Computed values

Experiment gives FeO (wüstite, Fm-3m) a density of 5.9 g/cm³. r²SCAN+U predicts that FeO (C2/c) has a crystallographic density D_x of 5.67 g/cm^3 and a decomposition energy ΔE_d (compound minus competing phases) of 93 meV per atom.
r²SCAN fit to orders gives Ba2TiReO6 (Fm-3m) (transition: Néel) a Néel temperature in the mean-field approximation from a fit to the energies of magnetic configurations of 380 K, a Curie-Weiss temperature from energy mapping of -1098 K and a magnon band width W_mag (fit to spin configurations) of 99 meV.
HSEsol gives Cs2CuH3 (P63/mmc) a calculated band-gap energy of 2.7 eV.
r²SCAN+U gives Ra2BiFeO6 (radium bismuth iron oxide) (Fm-3m) a calculated E_g (direct) of 0.24 eV.
r²SCAN predicts that Li2LuAuCl6 (lithium lutetium gold chloride) (P-1) has a crystallographic density D_x of 3.80 g/cm^3 and a cohesive energy E_c of 3.74 eV per atom.
r²SCAN gives Sc3MgH6 (scandium magnesium hydride) (P-3m1) a heat of formation of -0.6 eV per atom.
HSE predicts that TiNF (Imma) has a calculated band-gap energy of 2.4 eV.
GGA-PBE predicts that L21 Ni2HfGa has a shear modulus G of 32.5 GPa and a tensile modulus of 91 GPa.
r²SCAN+D4 predicts that C2H2NI (Cm) has a crystallographic density D_x of 2.83 g/cm^3 and a decomposition energy ΔE_d (compound minus competing phases) of 288 meV per atom.
HSE predicts that Rb2PtI4Cl2 (I4/mmm) has a calculated band-gap energy of 1.1 eV.
HSE predicts that Ag4(AsO4)Cl (P21) has a calculated band-gap energy of 1.7 eV.
r²SCAN+U predicts that Li5Fe3Si2O10 (P1) has a magnetic moment per atom of 0.2 μB per atom.
r²SCAN predicts that W2FeCoSi2 (tungsten iron cobalt silicide) (Ama2) has a magnetic moment per atom of 0.0 μB per atom.
DD-r²SCANH with spin-orbit coupling predicts that ThOF2 (P63/mmc) has a DD-r2SCANH minimum direct gap minus fundamental gap of 0.00 eV.
r²SCAN predicts that RuSbS (P21/c) has a magnetic moment per atom of 0.0 μB per atom.
HSE06+D3 predicts that BiB3S6 (R3) has a calculated E_g (direct) of 3.00 eV, a calculated band-gap energy (incl. SOC) of 2.54 eV, a crystallographic density D_x of 3.43 g/cm^3 and a decomposition energy ΔE_d (compound minus competing phases) of 60 meV per atom.
the free ion's multiplets predicts that PaOs2Si2 (I4/mmm) has a 300 K effective moment of the f-block ion in the free-ion limit of 2.5 Bohr magnetons.
r²SCAN+rVV10 gives CsCaSbSe4 (P21) a magnetic moment per atom of 0.0 μB per atom.
Experiment gives AgZnF3 (Pm-3m) a volume of 11.77 Å³/atom (diffraction). HSE gives cubic perovskite AgZnF3 a volume of 13 Å3/atom.
PBE+U gives CoFeO(AsO4) (C2/c) a magnetic moment per atom of 0.0 μB per atom.
r²SCAN+rVV10 gives BaMo2O7 (I4/mmm) a crystallographic density D_x of 5.76 g/cm^3, a decomposition energy ΔE_d (compound minus competing phases) of 173 meV per atom, a cohesive energy E_c of 5.76 eV per atom and a DOS at the Fermi level of 0.17 per eV per atom.
HSE predicts that GaOCl (Pca21) has a calculated band-gap energy of 4.4 eV.
r²SCAN predicts that L21 MgNi2Sn has a crystallographic density D_x of 7.58 g/cm^3, a decomposition energy ΔE_d (compound minus competing phases) of 14 meV per atom, a cohesive energy E_c of 3.80 eV per atom and a DOS at the Fermi level of 0.48 per eV per atom.
r²SCAN predicts that K4Nb2Mo3O16 (Fmm2) has a calculated band-gap energy of 1.6 eV.
Experiment gives KHAs2O6 (P21/c) a volume of 13.29 Å³/atom (293 K, diffraction). HSE gives KHAs2O6 (C2) a volume of 19 Å3/atom.
r²SCAN+rVV10 gives CsLaO2 (P-3m1) a K_0 of 39 GPa.
GGA-PBEsol gives K2Ag4Cr3O12 (potassium silver chromium oxide) (P1) a heat of formation of -1.4 eV per atom.
GGA-PBE gives Sr2ScOsO6 (I4/m) a calculated band-gap energy of 0.0 eV.
r²SCAN+rVV10 predicts that CsPdCl3 (cesium palladium chloride) (Pm-3m) has a heat of formation of -1.4 eV per atom.
spin-polarised G0W0 from r²SCAN gives (NH4)2NaCrF6 (Fm-3m) (start: r²SCAN) a G0W0 quasiparticle energy of the lowest unoccupied d level measured from E_C (r2SCAN start) of 0.00 eV.
r²SCAN predicts that KCo4Se4 (potassium cobalt selenide) (Cmmm) has a volume of 23 Å3/atom.
r²SCAN+rVV10 gives Mo3CoB3 (molybdenum cobalt boride) (Cmcm) a volume of 10 Å3/atom.